Calculated properties

When FeSe (space group #129) is calculated with LDA (remark: doubtful), the volume is 17.4 Å3/atom. When it is measured, the volume is 19.68 Å³/atom (293 K, diffraction). When cubic perovskite CsCaF3 is calculated with PBE+U, the Voigt-Reuss-Hill Poisson ratio ν_VRH is 0.262, the aggregate compressional wave velocity VP is 4.577 km/s, the transverse wave speed cT in a polycrystalline solid is 2.600 km/s and the θD^el is 321.1 K. When HfVO4 (space group I-4m2) is calculated with PBEsol, the net spin moment is 0.17 μ_B/atom. When Sc2GeSiO7 (space group Cm) is calculated with r²SCAN+D3(BJ)-ATM, the electron band mass is 2.16 m₀. When scheelite SrWO4 is calculated with PBE, the lattice constant a is 5.487 Å, the unit-cell edge length c is 12.13 Å, the calculated density is 6.099 g/cm3, the nearest-neighbor distance averaged over all atoms is 1.934 Å, the shortest bond length from W to its first coordination sphere is 1.798 Å and the d_max from W to its first coordination shell is 1.798 Å. When SrWO4 (I41/a) is measured, a = 5.4 Å (tetragonal) and the density is 6.35 g/cm³ (scheelite, calculated from X-ray cell). We ran AM05+SOC on PbGe7 (space group #156) and found that its N(E) within ~0.2 eV of EF is 0.146 states/eV per atom. When Sr2CdAlBi4 (space group I-4m2) (-4.5% biaxial strain in the (001) plane) is calculated with PBE, the lattice strain perpendicular to the (001) planes is 7.109 %. We ran PBEsol on Fe3Co2Ni (space group #123) (-1.2% equibiaxial strain in (001)) and found that its N(E) within ~0.2 eV of EF is 1.063 states/eV per atom, its degree of spin polarisation around EF is -72.96 %, its maximum site-projected spin moment is 2.712 Bohr magnetons, its E_strain is 1.634 meV per atom and its average of the two in-plane principal stresses (tension taken as positive) is -1.410 GPa. We ran HSE06@PBE on HfSiO4 (space group F-43m) (+1% biaxial strain in the (111) plane) and found that its calculated electronic band gap is 6.34 eV. In the lab, unstrained HfSiO4 (amorphous) shows a band gap of 6.0 eV. When rutile MgF2 (space group P42/mnm) is calculated with PBEsol, the total (electronic + ionic) dielectric constant is 5.4. In experiments on it, the static permittivity is 5.29 (at 300 K, by the two-fluid substitution method, on a polycrystal). We ran PET-OMAD-S (machine-learned potential) on PbSnHgS3 (space group I4mm) (remark: without LO-TO splitting) and found that its top zone-centre optical mode is 256 cm-1. We ran WC on ordered Ga0.75Al0.25P (space group #156) (uniaxial strain ε = +1% along [0001]) and found that its electron band mass is 0.28 m₀.